Computed values

Measurements on K3Bi (P63/mmc) find a volume of 45.17 Å³/atom (diffraction).
Task: estimate the PW91 result for hexagonal K₃Bi [#194].
Answer: average volume per atom 45.7 A^3/atom